{"compound": "As4Co3Ni3P2", "space_group": "Cm, no. 8", "method": "PBEsol", "a [Å]": 18.35, "b [Å]": 3.386, "length of lattice vector c [Å]": 4.975}
{"compound": "ordered AlAs0.5Sb0.5", "space_group": "Cm, no. 8", "method": "HSE06@PBE", "calculated band gap [eV]": 1.1}
{"compound": "(11-20) C3GeSi3Sn surface", "space_group": "P3m1, no. 156", "system": "8.5 Å thick layer", "method": "PBEsol+D3", "remark": "doubtful: it includes the strain energy of another functional's geometry", "surface energy σ [J/m²]": 1.3}
{"compound": "AsNbPTa", "space_group": "Imm2, no. 44", "method": "r2SCAN+rVV10", "density of states within about 0.4 eV of the Fermi energy [states/eV per atom]": 0.193}
{"compound": "rock-salt MgO", "system": "Al substitutional on Mg (Al_Mg), 1-in-27 replacement", "method": "r2SCAN", "a [Å]": 4.210, "average distance from the dopant site to its 6 nearest neighbors [Å]": 1.983, "relative change in volume per atom [%]": 1.099}
{"compound": "tetragonal BaF4Sn", "method": "PBE+D3(BJ)", "formation enthalpy [eV per atom]": -3.1}
{"compound": "Cd2MgO6Zn3", "space_group": "R3, no. 146", "method": "PW91", "harmonic mean of the directional hole effective masses [mₑ]": 0.461}
{"compound": "W2SSe3", "space_group": "P-6m2", "system": "neutral Se-on-S antisite, 36-atom cell", "method": "HSE06@PBE", "calculated largest gap near EF [eV]": 1.069, "calculated gap between the highest occupied and lowest unoccupied levels [eV]": 1.069}
{"compound": "Pt2Se6Sn", "space_group": "C2/m, no. 12", "system": "2D sheet, 2 layers thick", "method": "rev-vdW-DF2", "E_vac − E_VBM [eV]": 5.5}
{"compound": "B1 PbSe", "method": "PBEsol", "atomic volume [Å³/atom]": 28, "observed": "volume 28.67 Å³/atom (298 K, diffraction)"}
{"compound": "PbSnTe2", "space_group": "P4/mmm, no. 123", "system": "Se substitutional on Te (Se_Te) (next to 2 Pb and 4 Sn), 1-in-16 replacement", "method": "vdW-DF2", "remark": "doubtful: it includes the strain energy of another functional's geometry", "substitutional energy [eV]": -0.3}
{"compound": "wurtzite GaAs", "space_group": "P63mc", "system": "(10-10) surface, 10.4 Å film", "method": "PBE0@PBE", "calculated lowest direct bandgap [eV]": 2.271, "observed": "bulk GaAs (ZnS type, F-43m): band gap 1.35 eV (298 K)"}
{"compound": "Al4NP3", "system": "2D sheet", "method": "PBEsol", "remark": "doubtful: the cell and its end members may not have kept one structure", "alloy formation energy referenced to the corresponding AlN and AlP sheets [meV atom⁻¹]": 103.7}
{"compound": "(010) GaIn2P3 surface", "space_group": "Imm2, no. 44", "system": "12.1 Å thick layer", "method": "HSE06@PBE", "calculated lowest direct bandgap [eV]": 1.872}
{"compound": "(11-20) Cr2P3W surface", "space_group": "P-6m2, no. 187", "system": "7.8 Å thick layer", "method": "r2SCAN", "remark": "doubtful", "workfunction [eV]": 4.7}
{"compound": "Ca4P2O", "space_group": "I4/mmm", "method": "PBE", "atomic volume [Å³/atom]": 22}
{"compound": "TmZn", "space_group": "Pm-3m", "method": "WC", "density of states within about 0.2 eV of the Fermi energy [states/eV per atom]": 3.562, "mean Fermi velocity ⟨vF⟩ [10⁵ m/s]": 0.879, "spin polarization P close to the Fermi level [%]": -84.94, "largest atomic spin magnetic moment [μB]": 1.325}
{"compound": "ordered Sc0.5In0.5N", "space_group": "R-3m, no. 166", "system": "Ti substitutional on In (Ti_In), +1.6% biaxial strain in the (0001) plane (cubic {111}), 1 in 7 substituted", "method": "PBEsol", "remark": "doubtful", "total spin magnetic moment of the cell [μB]": 0.380, "largest atomic spin magnetic moment [μB]": 0.169}
{"compound": "Au", "space_group": "Fm-3m", "system": "(111) surface, 12.0 Å film", "method": "MACE-MPA-0 (machine-learned potential)", "surface energy σ [J/m²]": 0.7, "observed": "Au (Fm-3m): mean surface energy 1.35 J/m²"}
{"compound": "(110) Cs2I3Rb surface", "space_group": "I4/mmm, no. 139", "system": "7.5 Å thick layer", "method": "PBEsol", "E_vac − E_VBM [eV]": 5.5}
{"compound": "Rh2CdSn", "space_group": "Fm-3m", "system": "(110) surface, 4.5 Å film", "method": "PET-OMat-S (machine-learned potential)", "surface energy σ [J/m²]": 1.0}
{"compound": "IrSiTa", "space_group": "Pnma, no. 62", "method": "PBE", "atomic volume [Å³/atom]": 15, "observed": "volume 14.64 Å³/atom (diffraction)"}
{"compound": "Pb2Sn4Se3Te3", "space_group": "P2/m", "system": "Bi substituting for Pb (next to 2 Se and 4 Te), 1 in 4", "method": "rev-vdW-DF2", "calculated gap between the highest occupied and lowest unoccupied levels [eV]": 0.000}
{"compound": "(11-20) ordered Ge0.25Si0.75 surface", "space_group": "R3m, no. 160", "system": "9.7 Å layer with hydrogen surface passivation", "method": "HSE06@PBE", "E_vac − E_VBM [eV]": 5.0}